Computed values

compound  symmetry  case  method  remark  result  measured
cubic Cs2AgSbBr6  -  -3% biaxial strain in the (001) plane  DFT (LDA)  -  cell volume per atom 31.3 Å3/atom  -
zinc blende AlP  -  -  PBE0@PBE  -  theoretical E_g^dir 4.959 eV  smallest direct gap = 3.6 eV (cubic, 4.2 K, at Γ point)
K4CdP2  R-3m  -  DFT-PBE  without LO-TO splitting  top zone-centre optical mode 327 1/cm  highest zone-centre phonon = 355 cm⁻¹ (powder, far-infrared absorption)
RuSe2  Pnnm  on the lattice of FeSe2  GW (G0W0@PBEsol)  -  theoretical electronic band gap 0.72 eV  unstrained RuSe2 (Pa-3): band gap = 0.9 eV
LaAgAl3  I4mm  -  SevenNet-0 (machine-learned potential)  -  formation energy from the elements -0.44 eV atom⁻¹  -
cubic perovskite CsSnF3  -  -  DFT (r2SCAN)  -  VRH Poisson's ratio 0.335; polycrystalline longitudinal sound velocity 3.854 km/s; polycrystalline shear wave velocity 1.919 km/s; θ_D from the mean sound velocity 231.7 K  -
Mg3GeZn2O6  P3m1  -  HSE03  -  theoretical E_g^dir 1.862 eV  -
defect chalcopyrite CdAl2Se4  I-4  -  DFT-PBEsol  -  unit cell dimension a 5.743 angstrom; lattice constant c 10.74 angstrom; D_calc 4.522 g/cm³; mean NN distance 2.440 angstrom; shortest Se–neighbor distance in the first coordination shell 2.406 angstrom; largest Se–ligand distance in the first coordination shell 2.639 angstrom  a = 5.747, c = 10.68 Å (defect chalcopyrite, 298 K), density = 4.54 g/cm³ (defect chalcopyrite)
wurtzite InAs  P63mc  -  r2SCAN+D3(BJ)  -  theoretical electronic band gap 0.21 eV  InAs (wurtzite, P63mc): band gap = 0.44 eV (nanostructure, 300 K, polarized photocurrent spectroscopy)
ordered MgSe0.25Te0.75  P3m1  +0.75% biaxial strain in the (0001) plane  HSE06@PBE  -  theoretical electronic band gap 2.71 eV  -
In2AlAs3  I-4m2  -3.6% biaxial strain in the (110) plane, other dimensions held  DFT-PBE  -  conduction-band effective mass 0.04 m_e  -
Ti8Mo4CN3  P-3m1  at 8 GPa  r2SCAN+SOC  -  density of electronic states g(E) within roughly 0.4 eV on either side of the Fermi level 0.797 states/eV per atom  -
BaFe2HfO6  R3  -  DFT (r2SCAN)  -  total magnetic moment per atom 0.00 Bohr magnetons per atom  -
ordered Ge0.25Si0.75C  P3m1  -1.5% biaxial strain in the (0001) plane  DFT-PBEsol  without LO-TO splitting  top zone-centre optical mode 913 1/cm  -
LiSbO2  P4mm  +1.6% uniaxial strain along [110]  vdW-DF-cx  doubtful: it relaxed to a cell whose proportions differ from the given one's by over 8%  softest optical mode frequency at q = 0 (negative if unstable) 226.8 1/cm  -
Cs2Cu2Cl3I3  Cm  -  DFT-PBE  -  unit cell dimension a 13.78 angstrom; unit cell dimension b 7.437 angstrom; lattice constant c 7.068 angstrom; D_calc 4.035 g/cm³; mean NN distance 2.674 angstrom; β (conventional cell) 91.17 degrees  -
Hg6S3Se2Te  P3m1  -  PET-MAD-S 1.6 (machine-learned potential)  -  formation energy from the elements -0.21 eV atom⁻¹  -
LiAlSn2O6  R3  -  DFT-PBEsol  -  unit cell dimension a 5.195 angstrom; lattice constant c 13.61 angstrom; D_calc 5.752 g/cm³; mean NN distance 1.967 angstrom; shortest Li–neighbor distance in the first coordination shell 2.027 angstrom; largest Li–ligand distance in the first coordination shell 2.027 angstrom  -
SnPtS4  -  two-dimensional structure, on the lattice of SnPtSe4  hybrid DFT (HSE06)  -  VBM depth below vacuum 7.01 eV  -
TiSnSe4  P3m1  +2.25% uniaxial strain along [0001]  PBE+D3(BJ)  without LO-TO splitting  top zone-centre optical mode 271 1/cm  -
ordered Si0.5Sn0.5  P3m1  -  DFT (r2SCAN)  -  cell volume per atom 27.2 Å3/atom  -
WV2ReS8  Pmm2  -  r2SCAN+rVV10  doubtful: it includes the strain energy of another functional's geometry  formation energy from the elements -0.99 eV atom⁻¹  -
YScN2  Cm  -  DFT-PBE  -  formation energy from the elements -1.99 eV atom⁻¹  -
GaSb  P4/mmm  -  optB88-vdW  doubtful: it includes the strain energy of another functional's geometry  formation energy from the elements 0.15 eV atom⁻¹  GaSb (F-43m): formation enthalpy = -41.9 kJ/mol
BaGaBO3F2  P6_3/m  -  SevenNet-l3i5+D3(BJ) (machine-learned potential)  -  formation energy from the elements -2.88 eV atom⁻¹  -
SrGeS3  R32  -  PW91  doubtful: it includes the strain energy of another functional's geometry  formation energy from the elements -0.93 eV atom⁻¹  -
V2CrMnO6  P2_1/m  -  PBE+U  -  total magnetic moment per atom 1.10 Bohr magnetons per atom  -
TaSnS4  -  sheet, +1.5% uniaxial strain in its plane, at right angles to a shortest lattice vector  DFT-PBEsol  -  unit cell dimension a 3.489 angstrom; unit cell dimension b 6.523 angstrom; mean NN distance 2.483 angstrom; distance between the outermost atomic planes 2.855 angstrom; shortest S–neighbor distance in the first coordination shell 2.456 angstrom; largest S–ligand distance in the first coordination shell 2.654 angstrom  -
LiGaSSe  -  two-dimensional structure  PBE+D4  doubtful: the cell's symmetry or starting geometry may have kept it from a lower structure  density of electronic states g(E) within roughly 0.2 eV on either side of the Fermi level 1.251 states/eV per atom  -
Ge2Y2O5  P-3m1  -  DFT (LDA)  -  hole effective mass (harmonic mean over directions) 1.559 m_e  -
K4HgCS  R3m  -2% biaxial strain in the (0001) plane  DFT-PBE  -  cell volume per atom 29.6 Å3/atom  -
HfTiSi2O8  Pmmm  -4.5% biaxial strain in the (010) plane  DFT (r2SCAN)  -  conduction-band effective mass 0.73 m_e  -